Simulation summary

Compound & Space group & System & Theory & Remark & Result & measured \\
\hline
TiRhCu4 & F-43m & - & r2SCAN meta-GGA & - & V/N 12.5 Å^3/atom & - \\
YS2 & Immm & - & GGA-PBEsol & - & formation energy -1.78 eV per atom & - \\
FeCo2Ga & Fm-3m & - & HSE06 hybrid DFT & doubtful: it includes the strain energy of another functional's geometry & formation energy -0.32 eV per atom & formation enthalpy -103 kJ/mol, or -0.267 eV per atom (give or take 0.027, at 298 K, by direct synthesis calorimetry) \\
HfScRu & Pmmm & SL with (m, n) = (1, 1) & vdW-DF-cx & - & average DOS within approximately ±0.4 eV of the Fermi level 0.820 states/eV per atom & - \\
NaLiTiCrSe4 & P2/m & 1 + 1 superlattice & r2SCAN meta-GGA & - & V/N 20.0 Å^3/atom & - \\
TaMnO2F4 & P4/mmm & SL with (m, n) = (2, 2) & r2SCAN meta-GGA & not the ground state & average DOS within approximately ±0.4 eV of the Fermi level 0.221 states/eV per atom; near-E_F spin polarization 64.46 %; highest spin magnetic moment among all atomic sites 3.477 μB & - \\
ordered Hg0.5Cd0.5Se & I-42d & - & BLYP & - & V/N 31.3 Å^3/atom & - \\
KBiSTe & P2_1/m & - & HSE06 hybrid DFT & doubtful: it includes the strain energy of another functional's geometry & formation energy -0.72 eV per atom & - \\